| Formula | Space group | System | Method | Remark | Result | measured |
|---|---|---|---|---|---|---|
| TaN | P63mc | - | optB86b-vdW | - | mean atomic volume 13.0 Å³ per atom | TaN (P6/mmm): volume = 11.28 Å³/atom (diffraction) |
| NiFeIn2O6 | No. 15 | - | DFT (r2SCAN) | - | magnetic moment per atom 0.60 Bohr magnetons per atom | - |
| ordered Mg0.25Zn0.75Te | No. 186 | - | DFT (PBEsol) | - | mean atomic volume 29.3 Å³ per atom | - |
| cassiterite (SnO2) | - | - | CHGNet 0.3.0 (machine-learned potential) | - | c44 54.14 GPa; VRH Poisson's ratio 0.334; longitudinal wave speed cL in a polycrystal 5.779 km s⁻¹; vt (polycrystal) 2.889 km s⁻¹; Debye temperature from elastic constants 414.7 K | C44 = 103.7 GPa (single crystal), Poisson's ratio = 0.29 (298 K), longitudinal speed of sound = 7.02 km/s (rutile), transverse speed of sound = 3.4 km/s (cassiterite, mean value for mineral), Debye temperature = 570 K |
| ordered W0.25Mo0.75N | No. 10 | - | DFT (LDA) | - | DOS within ~0.2 eV of EF 0.446 states/eV per atom | - |
| HfSn3O8 | No. 3 | - | HSE06@PBE | - | calculated lowest direct bandgap 4.093 eV | - |
| CdSnN2 | P-4m2 | on the lattice of ZnSnN2 | PET-OMat-S (machine-learned potential) | - | c44 48.94 GPa; VRH Poisson's ratio 0.425; longitudinal wave speed cL in a polycrystal 5.830 km s⁻¹; vt (polycrystal) 2.110 km s⁻¹; Debye temperature from elastic constants 296.7 K | - |
| TiTaCo8Cu2 | R3m | -2% uniaxial strain along [0001] | DFT (PBEsol) | - | mean atomic volume 11.4 Å³ per atom | - |
| TiSi2GeO8 | P-1 | at 16 GPa | DFT (r2SCAN) | doubtful | electron effective mass 2.29 m0 | - |
| CuLaOS | No. 129 | +1% biaxial strain parallel to (110) | DFT (PBE) | - | static dielectric constant ε0 26.2 | - |
| ZrSnBa2O6 | No. 123 | - | DFT (PBE) | doubtful | direction-averaged hole mass mh (harmonic mean) 1.121 m0 | - |
| AlMn2P | No. 4 | - | PET-OMat-S (machine-learned potential) | - | formation energy -0.42 eV per atom | - |